{"formula": "NbNiSn", "sg": "F-43m, No. 216", "case": "at 3 GPa", "xc": "HSE06", "remark": "without LO-TO splitting", "highest optical phonon frequency at Γ [cm^-1]": 231}
{"formula": "ZnTeO4", "sg": "P2/c, No. 13", "case": "at 12 GPa", "xc": "PBEsol", "remark": "without LO-TO splitting", "highest optical phonon frequency at Γ [cm^-1]": 810}
{"formula": "PdCu3", "sg": "I4/mmm", "xc": "r2SCAN", "remark": "without LO-TO splitting", "highest optical phonon frequency at Γ [cm^-1]": 244}
{"formula": "Cd2Hg2ZnSe5", "sg": "Cm, No. 8", "case": "+1.5% biaxial strain in the (001) plane", "xc": "PET-OMAD-S (machine-learned potential)", "remark": "without LO-TO splitting", "highest optical phonon frequency at Γ [cm^-1]": 204}
{"formula": "wurtzite ZnS", "sg": "P63mc", "case": "+6.75% shear strain between [1-100] and [0001]", "lab value": "unstrained ZnS (F-43m): highest zone-centre phonon = 277 cm⁻¹ (Raman scattering at room temperature)", "xc": "HISS", "remark": "without LO-TO splitting", "highest optical phonon frequency at Γ [cm^-1]": 347}
{"formula": "Ti2SiGeO8", "sg": "I-4m2, No. 119", "case": "on the lattice of Hf2SiGeO8", "xc": "SevenNet-0 (machine-learned potential)", "remark": "without LO-TO splitting", "highest optical phonon frequency at Γ [cm^-1]": 846}
{"formula": "In2Ti2O7", "sg": "C2/m, No. 12", "case": "-2% biaxial strain in the (001) plane", "xc": "CAM-B3LYP+SOC", "remark": "without LO-TO splitting", "highest optical phonon frequency at Γ [cm^-1]": 928}
{"formula": "As2SSe2", "sg": "R-3m", "xc": "MACE-MPA-0+D3(BJ) (machine-learned potential)", "remark": "without LO-TO splitting", "highest optical phonon frequency at Γ [cm^-1]": 267}
{"formula": "V3In", "sg": "Cmmm, No. 65", "xc": "PBEsol", "remark": "without LO-TO splitting", "highest optical phonon frequency at Γ [cm^-1]": 289}
{"formula": "LaY2NC2", "sg": "P-3m1, No. 164", "case": "+2% biaxial strain in the (0001) plane", "xc": "PBEsol", "remark": "without LO-TO splitting", "highest optical phonon frequency at Γ [cm^-1]": 442}
{"formula": "LiMoOsAl", "sg": "F-43m, No. 216", "case": "+2.4% biaxial strain in the (001) plane", "xc": "PET-OMat-S (machine-learned potential)", "remark": "without LO-TO splitting", "highest optical phonon frequency at Γ [cm^-1]": 457}
{"formula": "Pb5CdSe3Te3", "sg": "P3m1, No. 156", "xc": "GFN1-xTB (tight binding)", "remark": "without LO-TO splitting", "highest optical phonon frequency at Γ [cm^-1]": 184}
{"formula": "HfTiOS", "sg": "P6_3mc, No. 186", "xc": "MACE-MPA-0 (machine-learned potential)", "remark": "doubtful: it relaxed to a cell whose proportions differ from the given one's by over 8%; without LO-TO splitting", "highest optical phonon frequency at Γ [cm^-1]": 303}
{"formula": "Ga2Al3P5", "sg": "I-4m2, No. 119", "xc": "PBEsol", "remark": "without LO-TO splitting", "highest optical phonon frequency at Γ [cm^-1]": 467}
{"formula": "HfZr2NbN4", "sg": "Pmmm, No. 47", "xc": "SevenNet-0 (machine-learned potential)", "remark": "without LO-TO splitting", "highest optical phonon frequency at Γ [cm^-1]": 470}
{"formula": "LaYCN2O2", "sg": "P3m1, No. 156", "xc": "r2SCAN", "remark": "without LO-TO splitting", "highest optical phonon frequency at Γ [cm^-1]": 2113}